We ran r2SCAN+U on Ba₄MnSb₃O₁₂ [Im3̄m] and found that its single-crystal elastic constant C11 is 237 GPa, its single-crystal elastic constant C12 is 88.4 GPa and its single-crystal elastic constant C44 is 87.0 GPa.
We ran r2SCAN on Y₄MgIn₂ [R3̄m] and found that its calculated bandgap energy is 0.00 eV.
We ran r2SCAN+rVV10 on PbTm₂Se₄ [Pnma] and found that its formation energy is -1.74 eV per atom.
When Y₆CrGe₂S₁₄ [P1] is calculated with r2SCAN, the electron effective mass at 23° from the a axis is 4.8 m₀, the effective electron mass at 10° to the [110] direction is 7.3 m₀ and the electron mass 6° off the ab-plane normal is 31 m₀.
We ran r2SCAN shifted to the HSE06 gap on CuGa₂O(SeO₃)₃ [Pmna] and found that its zero-frequency electronic refractive index is 1.82, its electronic dielectric constant is 3.33, its n at 589 nm is 1.85, its optical anisotropy Δn in the long-wavelength limit is 0.103, its optical anisotropy Δn (589 nm) is 0.116 and its Abbe coefficient is 36.
We ran r2SCAN on Ca₂Ni₃PtSi₄ [P4̄m2] and found that its avg. Bader charge (Ca) is 1.38 e, its avg. Bader charge (Ni) is -0.67 e, its avg. Bader charge (Pt) is -1.71 e and its avg. Bader charge (Si) is 0.24 e.
When Li₂MgUTe₄ [P2/m] is calculated with r2SCAN+rVV10, the net magnetic moment μ is 0.00 μB per atom.
We ran r2SCAN on MgPd₈P₂ [C2/m] and found that its Pd 4d orbital occupancy per atom is 9.3, its Pd 4d-band center vs. EF (occupied states) is -3.08 eV, its P 3p orbital occupancy per atom is 3.4 and its P 3p-band center vs. EF (occupied states) is -5.52 eV.
We ran r2SCAN on TaCrP [P4/nmm] and found that its partial DOS of Ta 5d states at EF per eV and Ta atom is 0.37, its partial DOS of Cr 3d states at EF per eV and Cr atom is 0.67 and its partial DOS of P 3p states at EF per eV and P atom is 0.032.
When Hf₄ZnIn₂ [Cmmm] is calculated with r2SCAN, the unscreened Drude ħω_p is 3.64 eV, the smallest eigenvalue of the unscreened plasma frequency tensor is 1.93 eV, the energy of the lowest plasmon mode is 14.90 eV, the fraction of incident sunlight absorbed by an opaque specimen is 42 %, the daylight transmission at 10 nm thickness is 17 % and the spectral width of the hyperbolic regime is 0.00 eV.
We ran r2SCAN on La₂Rh₃GaGe₄ [P4̄m2] and found that its Re(ε) at 633 nm is -2.3 and its imaginary part of the dielectric function at 633 nm is 13.
When MgMnCrS₄ [C2/c] is calculated with r2SCAN, the Bader volume averaged over Mg sites is 6.4 Å3, the Bader volume averaged over Mn sites is 10.2 Å3, the Bader volume averaged over Cr sites is 9.8 Å3 and the Bader volume averaged over S sites is 26.8 Å3.
We ran r2SCAN on ordered RbMg₁.₅Hg₀.₅F₆ [R3̄m] and found that its calculated bandgap energy is 0.57 eV.
When ordered In₀.₅Al₀.₅S [C2/m] is calculated with r2SCAN+rVV10, the rigidity modulus is 15.6 GPa, the E is 38.7 GPa, the Poisson's ratio σ is 0.24, the density is 3.53 g/cc, the incompressibility K is 20.8 GPa and the universal elastic anisotropy (AU) is 1.9.
We ran r2SCAN on La2NbPt3Si4 [P-4m2] and found that its density of states at the Fermi energy is 0.37 per eV per atom.
When Mg₄Pd₅Ag [P4/mmm] is calculated with r2SCAN, the Pd 4d orbital occupancy per atom is 9.6, the Pd 4d-band center vs. EF (occupied states) is -3.05 eV, the Ag 4d orbital occupancy per atom is 9.9 and the Ag 4d-band center vs. EF (occupied states) is -4.50 eV.
When YPt₄ZnAl₂ [R3̄m] is calculated with r2SCAN, the reflectance (λ = 450 nm) is 57 %, the reflectance (λ = 550 nm) is 67 %, the reflectance (λ = 633 nm) is 69 % and the reflectance (λ = 650 nm) is 69 %.
We ran r2SCAN on CrFe3Ir4 [I4/mmm] (remark: metallic, and in good metals electrons carry most of the heat) and found that its bulk modulus divided by modulus of rigidity is 1.89, its vl is 5.15 km s⁻¹, its sound velocity vT (shear mode) is 2.87 km s⁻¹, its average sound speed v_avg is 3.19 km s⁻¹, its Debye temperature is 401 K and its minimum lattice thermal conductivity is 1.1 W/m-K.
When Ti₃Rh₂Ir [P4/mmm] is calculated with r2SCAN, the density of states at the Fermi energy is 0.72 per eV per atom.
When Na₂HPO₄·H₂O [P1̄] is calculated with r2SCAN, the electron mass 18° off the ab-plane normal is 0.50 m₀, the electron effective mass at 21° from the b axis is 0.51 m₀ and the electron effective mass at 26° from the a axis is 0.52 m₀.
We ran r2SCAN on ordered Sr₀.₅Ca₀.₅GeO₃ [C2/c] and found that its principal component of the electric field gradient at the strontium site is 8.48 ×10²¹ V/m², its Sr quadrupolar asymmetry parameter ηQ is 0.77, its magnitude of the Sr quadrupole coupling constant is 62.5 MHz, its highest nuclear quadrupole resonance frequency of strontium is 9.90 MHz, its principal component of the electric field gradient at the calcium site is -5.60 ×10²¹ V/m² and its Ca quadrupolar asymmetry parameter ηQ is 0.07.
We ran r2SCAN+rVV10 on the 121Sb Mössbauer effect in BaYbCdSb₂ [Cmc2₁] and found that its mean IS (vs. InSb) is 1.03 mm/s.
When CsPuBr₂Cl₆ [P1̄] is calculated with r2SCAN+U, the Cs 5p orbital occupancy per atom is 6.0, the band center ε_5p − E_VBM of occupied Cs states is -6.49 eV, the Pu 6d orbital occupancy per atom is 2.4, the Pu 5f orbital occupancy per atom is 4.8, the band center ε_5f − E_VBM of occupied Pu states is -2.25 eV and the Br 4p orbital occupancy per atom is 5.0.
When Ca₄Pt₂Zn₃ [C2/m] is calculated with r2SCAN, the rigidity modulus is 22.8 GPa, the E is 58.8 GPa, the Poisson's ratio σ is 0.29, the density is 5.83 g/cc, the incompressibility K is 45.2 GPa and the universal elastic anisotropy (AU) is 0.67.
We ran r2SCAN+rVV10 on Ba₂ScGeS₅ [Cmc2₁] and found that its avg. Bader charge (Ba) is 1.49 e, its avg. Bader charge (Sc) is 1.87 e, its avg. Bader charge (Ge) is 1.09 e and its avg. Bader charge (S) is -1.19 e.
We ran HSE06 on Pb₂US₄I [C2/m] and found that its calculated direct gap Eg^dir is 1.59 eV.
When Y3AlSe6 [Cmc21] is calculated with HSE06, the calculated bandgap energy is 2.62 eV.
When Ce2PO2 [P-3m1] is calculated with r2SCAN, the O 2p orbital occupancy per atom is 4.7 and the O 2p-band center vs. EF (occupied states) is -4.45 eV.
We ran r2SCAN on ZrRuAs [Pnma] and found that its reflectance (λ = 450 nm) is 46 %, its reflectance (λ = 550 nm) is 50 %, its reflectance (λ = 633 nm) is 54 % and its reflectance (λ = 650 nm) is 55 %.
When FeNiPt₃ [C2/c] is calculated with r2SCAN, the ρλ along the worst axis is 14.6 ×10⁻¹⁶ Ω m² and the spin polarisation of the current is 60 %.
When Lu₃AgO₆ [P1̄] is calculated with r2SCAN, the electron effective mass is 1.50 m₀.
Measurements on MgTa2O6 (P42/mnm) find a bulk modulus of 205.8 GPa (powder, high-pressure synchrotron X-ray diffraction). When MgTa₂O₆ [P4₂/mnm] is calculated with r2SCAN, the band gap pressure coefficient is 16.5 meV/GPa, the calculated band gap volume deformation potential is -3.21 eV, the calculated volume deformation potential of the minimum direct band gap is -3.97 eV and the incompressibility K is 195 GPa.